Computed values

crystal & symmetry & case & functional & result & observed \\
\hline
NiAs-type platinum monobismuthide & - & (20$\bar{2}$1) slab & r2SCAN+rVV10 & surface energy 1.03 J/m² & - \\
Zr2Au3Al4 & Cmce & (021) surface & DFT (r2SCAN) & work function 4.53 eV & - \\
tetragonal FeIrO$_4$ & I4$_1$md, #109 & - & r2SCAN+rVV10 & bulk modulus 229 GPa & - \\
orthorhombic Ca$_7$Au$_3$ & Pbca, #61 & (010) slab & DFT (r2SCAN) & surface energy 0.64 J/m² & - \\
tetragonal FeTiTaO$_6$ & P4$_2$nm, #102 & (110) slab & r2SCAN+U & adsorption energy of CO on a metal or metalloid ion -0.62 eV & - \\
rhombohedral Gd$_2$Fe$_{17}$C$_3$ & R$\bar{3}$m, #166 & - & DFT (r2SCAN) & density 7.81 g/cm³; energy above competing phases 37 meV/atom; cohesive energy 5.06 eV/atom; states at Fermi level 0.50 per eV per atom & - \\
Ta$_2$GaC MAX phase & P6$_3$/mmc, #194 & (10$\bar{1}$0) slab & the study of adsorption in HSE06 (starting from r2SCAN's structures) & adsorption energy of O by HSE06 -1.298 eV & - \\
chalcopyrite magnesium silicon arsenide & - & - & evGW0 from r2SCAN & least direct gap by evGW0 2.17 eV & band gap = 1.83 eV \\